DFT results

With PET-OMat-S (machine-learned potential), we obtain for NiMo (P4/mmm) an elastic constant C44 of 147.7 GPa.

Calculations on GeInSb₃S₇ (No. 156) with optB86b-vdW yield a computed band gap of 0.57 eV.

With PBEsol, we obtain for PtCoFe₂ (No. 187) (keeping the Fe₂CoNi lattice) (remark: doubtful) a net magnetic moment of 1.19 μB/atom.

With LDA, we obtain for SnO2 (P3121) a density of 5.688 g/cm³, a lattice constant a of 5.013 Å and a lattice constant c of 6.065 Å. Measurements on SnO2 (P42/mnm) find a density of 6.99 g/cm³.

Calculations on Ni₃Pd₃FeMn (No. 38) with PW91 yield a density of states within about 0.2 eV of the Fermi level of 0.670 states/eV per atom, a spin polarisation near the Fermi level of -44.86 % and a largest spin moment on one atom of 3.499 μB.

Calculations on SiO2 (Pna21) (+1.6% uniaxial strain along [001], other dimensions held) with BKS (force field) (remark: doubtful: it relaxed to a cell whose proportions differ from the given one's by over 8%) yield an energy relative to the unstrained cell of 2.592 meV/atom and a uniaxial stress, positive in tension of 3.448 GPa.

With rSCAN, we obtain for AlB2-type NbB2 (P6/mmm) (at 10 GPa) a computed band gap of 0.00 eV. When NbB2 (AlB2 type, P6/mmm) at ambient pressure is measured, the band gap is 0 eV (a metal, no gap).

With WC, we obtain for TaV₂ZrSi₈ (No. 21) a density of states within about 0.4 eV of the Fermi level of 0.368 states/eV per atom.

With PBE+D3(BJ), we obtain for MoSeTe (No. 187) ((0001) in-plane biaxial strain of -2.25%, no out-of-plane cell relaxation) a mean distance to the nearest neighbour of 2.610 Å, a shortest distance from Se to its first shell of neighbours of 2.533 Å and a longest distance from Se to its first shell of neighbours of 2.533 Å.

Calculations on AuSb₂ (No. 225) (keeping the AuGa₂ lattice) with LDA (VWN)+SOC yield a density of states within about 0.2 eV of the Fermi level of 0.414 states/eV per atom.

With PET-OMAD-S (machine-learned potential), we obtain for Ti₂SrPbO₆ (No. 123) (remark: without LO-TO splitting) a highest zone-center phonon frequency of 770 cm-1.

Calculations on InScN₂ (No. 12) (+1.6% strain along the [001] axis, no transverse cell relaxation) with LDA yield a mean electron effective mass of 0.14 m_e.

With PET-OMat-S (machine-learned potential), we obtain for RuNiCu2 (P4/mmm) a formation energy of 0.29 eV/atom.

Calculations on CdTeMoO6 (P-421m) with PBE+D3(BJ) yield a volume of 14.2 Å³/atom. Measurements on CdTeMoO6 (P-421m) find a volume of 14.05 Å³/atom (diffraction).

Calculations on trigonal Te (P3121) (+2% biaxial strain in the (0001) plane, other dimensions held) with PBE+D3+SOC yield a lowest optical phonon at the zone centre (negative if imaginary) of 89.70 cm⁻¹.

Calculations on CuRu₂ (No. 123) (keeping the Al₂Cu lattice) with revPBE yield a computed band gap of 0.00 eV.

Calculations on PbSi₅C₅Sn (No. 8) with PBE (remark: doubtful: it includes the strain energy of another functional's geometry) yield a formation energy of 0.53 eV/atom.

With PBE, we obtain for an ultrathin sheet of HfSeTe (in-plane strain: +4.8%, biaxial) (remark: doubtful) an ionization energy of 5.11 eV.

Calculations on CuPb₂TeO₆ (No. 87) with HSE06 yield a computed band gap of 2.44 eV.

With PBE, we obtain for Sn₆Ge₅Si (No. 8) a formation energy of 0.06 eV/atom.

With r2SCAN, we obtain for Ba2TiSi2O8 (P4bm) (+4.5% biaxial strain in the (001) plane) a lattice constant a of 8.936 Å, a lattice constant c of 4.983 Å, a density of 4.229 g/cm³, a mean distance to the nearest neighbour of 1.810 Å, a shortest distance from Ti to its first shell of neighbours of 1.681 Å and a longest distance from Ti to its first shell of neighbours of 1.681 Å. When unstrained Ba2TiSi2O8 (fresnoite, P4bm) is measured, a = 8.542, c = 5.22 Å (ceramic, 298 K, Rietveld powder XRD) and the density is 4.45 g/cm³ (single crystal, calculated from X-ray cell, X-ray density).

With PBE, we obtain for Ni₃IrSi₄ (No. 6) ((100) in-plane biaxial strain of +2%, no out-of-plane cell relaxation) a density of states within about 0.2 eV of the Fermi level of 0.290 states/eV per atom and a mean in-plane stress, positive in tension of 6.723 GPa.

Calculations on B3 BeSe (-2% [110] uniaxial strain) with LDA yield a computed band gap of 2.21 eV. Measurements on unstrained BeSe (F-43m) find a band gap of 4.0 eV.

Calculations on ZnCdTe₂ (No. 156) ((0001) in-plane biaxial strain of -0.8%) with PBE+D3(BJ) yield a hole mass (harmonic mean over directions) of 0.222 m_e.